{"compound": "Ca4SbSe2Cl", "space_group": "I4/mmm", "method": "r2SCAN", "remark": "doubtful", "hole effective mass (harmonic mean over directions) [m0]": 0.479}
{"compound": "Pb2Ru2Dy", "space_group": "I4/mmm", "method": "PBEsol", "ρ [g cm⁻³]": 11.50, "⟨dNN⟩ [angstrom]": 2.793, "unit-cell parameter a [angstrom]": 4.521, "lattice constant c [angstrom]": 11.00, "⟨d⟩ from the Pb site to its 5 NNs [angstrom]": 2.666}
{"compound": "RhLuLiSb", "space_group": "F-43m", "method": "HSE06", "volume per atom [Å³ per atom]": 17.4}
{"compound": "InZn2Nb", "space_group": "P4/mmm", "method": "PBEsol", "lowest optical-branch frequency at the BZ center (negative for an imaginary mode) [cm-1]": 129.5}
{"compound": "Zn5Sc3", "space_group": "Cmmm", "method": "TM", "remark": "doubtful: it includes the strain energy of another functional's geometry", "formation energy [eV per atom]": -0.29}
{"compound": "Ga4Ag3PdBa2", "space_group": "P-4m2", "method": "r2SCAN", "volume per atom [Å³ per atom]": 23.0}
{"compound": "Ga3AuAs2Se2", "space_group": "P-4m2", "method": "TM", "volume per atom [Å³ per atom]": 23.4}
{"compound": "Pd4MnSc5", "space_group": "P4/mmm", "system": "spin-unpolarized", "method": "LDA", "volume per atom [Å³ per atom]": 16.3}
{"compound": "Al2Ga2Sc", "space_group": "I4/mmm", "method": "SevenNet-l3i5 (machine-learned potential)", "volume per atom [Å³ per atom]": 18.1}
{"compound": "Co6Ta7", "space_group": "R-3m", "method": "LDA (VWN)", "electronic density of states near the Fermi level (within about 0.4 eV) [states/eV per atom]": 1.055}
{"compound": "H8TiN2F6", "space_group": "P-3m1", "method": "r²SCAN+D3(BJ)", "remark": "doubtful", "hole effective mass (harmonic mean over directions) [m0]": 4.927}
{"compound": "C10H16N2O2", "space_group": "P-1", "system": "under an applied pressure of 1 GPa", "method": "LDA", "remark": "doubtful", "electron band mass [m0]": 2.34}
{"compound": "Ta2MnAu9", "space_group": "P4/mmm", "method": "optPBE-vdW", "electronic density of states near the Fermi level (within about 0.4 eV) [states/eV per atom]": 1.149, "spin polarization near the Fermi level [%]": -15.14, "maximum local spin moment [μ_B]": 4.144}
{"compound": "anti-ReO3 tricopper nitride", "method": "PBEsol", "isotropic shear modulus μ (Hill approximation) [GPa]": 42.21, "Hill Young's modulus EH [GPa]": 114.5, "stiffness matrix element C11 [GPa]": 279.7, "stiffness matrix element C12 [GPa]": 59.75, "stiffness matrix element C44 [GPa]": 19.33, "νH": 0.356}
{"compound": "Ag5SbS4", "space_group": "C2/m", "experiment": "Ag5SbS4 (Cmc21): volume = 21.06 Å³/atom (diffraction)", "method": "r2SCAN", "volume per atom [Å³ per atom]": 20.1}
{"compound": "GaTaO2", "space_group": "R-3m", "method": "SG4", "computed band-gap energy [eV]": 0.00}
{"compound": "magnesium aluminium oxide spinel", "system": "uniaxially strained by +1.5% along [111]", "method": "r2SCAN", "median optical excitation energy [eV]": 13.80, "strain energy [meV per atom]": 2.318, "uniaxial stress (tension positive) [GPa]": 5.559}
{"compound": "In7GaSe4S4", "space_group": "P3m1", "system": "at 0.5 GPa", "method": "GW (G₀W₀@PBEsol)", "computed Eg^dir [eV]": 1.315}
{"compound": "Sn3Si3C4Ge2", "space_group": "Cm", "system": "(001) biaxial strain, ε∥ = +1.6%, ε⊥ = 0", "method": "r2SCAN", "⟨dNN⟩ [angstrom]": 2.074, "shortest C–neighbor distance in the first coordination shell [angstrom]": 1.843, "distance from C to its farthest first-shell neighbor [angstrom]": 2.405}
{"compound": "neptunium disilicide (NpSi2)", "space_group": "C2/c", "system": "+4.5% equibiaxial strain in (001)", "method": "LDA", "magnetic moment per atom [μ_B/atom]": 0.00}
{"compound": "MnMg2As2O8", "space_group": "P-1", "method": "AM05", "remark": "doubtful", "electron band mass [m0]": 0.46}
{"compound": "Al12Mo", "space_group": "Im-3", "method": "LDA (VWN)", "electronic density of states near the Fermi level (within about 0.4 eV) [states/eV per atom]": 0.339}
{"compound": "H8As2ClF", "space_group": "F-43m", "method": "r2SCAN", "volume per atom [Å³ per atom]": 11.6}
{"compound": "La2CrCo3P4", "space_group": "P-4m2", "method": "r2SCAN", "remark": "doubtful", "formation energy [eV per atom]": -0.96}
{"compound": "C10H14FeN4O12", "space_group": "P-1", "system": "under an applied pressure of 2 GPa", "method": "r²SCAN+rVV10", "computed band-gap energy [eV]": 0.35}
{"compound": "In4NAs3", "space_group": "P3m1", "system": "+1% uniaxial strain along [0001]", "method": "HSE06", "electronic density of states near the Fermi level (within about 0.2 eV) [states/eV per atom]": 0.061, "strain energy [meV per atom]": 0.877, "uniaxial stress (tension positive) [GPa]": 1.062}
{"compound": "NbHf4N4", "space_group": "I4/m", "method": "r2SCAN", "volume per atom [Å³ per atom]": 12.6}
{"compound": "CdCu2Sr2Ge3", "space_group": "Amm2", "method": "HISS", "computed band-gap energy [eV]": 0.00}
{"compound": "MgGaInO4", "space_group": "R3m", "method": "r2SCAN", "unit-cell parameter a [angstrom]": 3.337, "lattice constant c [angstrom]": 25.28, "ρ [g cm⁻³]": 5.577, "⟨dNN⟩ [angstrom]": 1.983}
{"compound": "B6As5Sb", "space_group": "Cm", "system": "+2% biaxial strain in the (001) plane, other dimensions held", "method": "CHGNet 0.3.0 (machine-learned potential)", "strain energy [meV per atom]": 10.55, "avg. in-plane stress (+ = tension) [GPa]": 5.745}
{"compound": "Ga4CoRuSc3", "space_group": "P-6", "system": "(0001) biaxial strain, ε∥ = -2.4%, ε⊥ = 0", "method": "MS0", "electronic density of states near the Fermi level (within about 0.2 eV) [states/eV per atom]": 0.513}
{"compound": "TiHfN", "space_group": "P4/nmm", "method": "r²SCAN+rVV10", "formation energy [eV per atom]": -1.40}